First-principles data

compound  space group  system  theory  remark  result  measured
RuAl2  P-3m1  (10-10) surface, 14.8 Å film  DFT-r2SCAN  doubtful  density of states within about 0.2 eV of the Fermi level 0.525 states/eV per atom  -
ordered W0.5Mo0.5Te2  P-6m2, hexagonal  -  DFT (LDA)  -  elastic constant C13 14.25 GPa; elastic constant C33 53.77 GPa; elastic constant C44 27.49 GPa  -
SnSi7Ge3C5  Cm, monoclinic  -  MACE-MPA-0 (machine-learned potential)  -  volume 14.8 Å³ per atom  -
ordered In0.125Ga0.125Al0.75N  Pm, monoclinic  neutral N vacancy (site 1 of 8), 32-atom supercell, referenced to the pure elements  DFT-PBEsol  -  formation energy 4.51 eV  -
ordered NaAl0.5Ga0.5Si2O6  C2, monoclinic  -  MACE-MPA-0 (machine-learned potential)  -  volume 10.7 Å³ per atom  -
sodium tetrafluoroaurate(III)  I4/mcm, tetragonal  -  DFT-PBEsol  -  volume 13.9 Å³ per atom  volume 13.90 Å³/atom (diffraction)
α-quartz germanium oxide  -  (0001)-oriented surface, 7.7 Å thick layer  DFT (LDA)  -  computed smallest direct gap 2.584 eV  bulk GeO2 (hexagonal, quartz type, P3121): band gap 6.6 eV
Zn5HgS4Se2  Cm, monoclinic  -  PBE0  doubtful: it includes the strain energy of another functional's geometry  energy of mixing from Hg3S2Se and Zn3S2Se in the Cm structure 3.472 meV/atom  -
PbSi3C3Sn  -  neutral Sn-on-Pb antisite defect in a sheet, 32 atoms per supercell  DFT-PBE  doubtful  density of states within about 0.4 eV of the Fermi level 0.205 states/eV per atom  -
MoReS2Te2  Imm2  As substituting for S (next to 2 Mo and 1 Re), 1 in 8  DFT-r2SCAN  -  lattice constant a 7.028 Å; lattice constant b 7.370 Å; lattice constant c 10.31 Å; mean distance from the doped site to its 3 nearest neighbours 2.480 Å; change in volume per atom 0.278 %  -
scandium indium aluminum nitride ScInAlN3  P3m1, trigonal  -  PET-MAD-S 1.6 (machine-learned potential)  -  shear modulus (Hill average) 134.1 GPa; Young's modulus (Hill average) 333.6 GPa; elastic constant C11 418.1 GPa; elastic constant C12 138.9 GPa; elastic constant C13 94.93 GPa; elastic constant C33 461.4 GPa  -
titanium tungsten silicide TiWSi4  F222, orthorhombic  (110)-oriented surface, 6.0 Å thick layer  DFT-PBE  -  work function 4.39 eV  -
magnesium zinc selenide MgZn2Se3  P3m1, trigonal  (11-20)-oriented surface, 6.1 Å thick layer  DFT-PBEsol  -  computed band gap 2.16 eV  -
Au-Ag compound AuAg  R-3m, rhombohedral  (11-20)-oriented surface, 8.8 Å thick layer  DFT-PBE  -  work function 4.50 eV  -
elemental silicon  -  (111)-oriented surface, 12.6 Å thick hydrogen-passivated film  HSE06@PBE  -  electron affinity 3.54 eV  -
MoSeTe  -  neutral Te-on-Se antisite in a sheet, 36-atom cell, from the pure elements  DFT-PBE  -  formation energy 0.56 eV  -
zinc-blende tin monocarbide  -  (110)-oriented surface, 7.1 Å thick hydrogen-passivated film  PBE0@PBE  -  electron affinity 1.79 eV  -
SiGeO4  P-421m  (100) surface, 6.5 Å film  DFT-PBE  -  mean distance to the nearest neighbour 1.775 Å; distance between the film's outermost nuclei 6.271 Å; shortest distance between two atoms 1.714 Å  -
rhenium molybdenum oxide ReMoO6  P4/mmm, tetragonal  -  DFT-PBEsol  -  density of states within about 0.4 eV of the Fermi level 0.158 states/eV per atom  -
ordered GaP0.25As0.5Sb0.25  P-42m, tetragonal  -  PET-OMat-S (machine-learned potential)  -  bulk modulus 57 GPa  -
mercury phosphide HgP4  P2_1/c, monoclinic  (010)-oriented surface, 10.4 Å thick layer  r²SCAN+rVV10  -  ionization energy 5.11 eV  -
ordered Ga0.5Al1.5O3  R3, rhombohedral  Zn substituting for Ga, sublattice concentration 1/4  DFT-PBE  -  computed widest gap near the Fermi level 4.636 eV; computed gap between filled and empty levels 0.000 eV  Ga0.5Al1.5O3 (alloy, R-3c): band gap 7.88 eV (film, XPS energy-loss onset)
aluminium nitride  -  (10-10)-oriented surface, 13.5 Å thick layer  MACE-MPA-0+D3(BJ) (machine-learned potential)  -  surface energy 2.49 J/m²  -
molybdenum rhenium sulfide MoReS4  C2/m, monoclinic  atomically thin sheet, 1L  PBE+D3(BJ)  -  work function 4.47 eV  -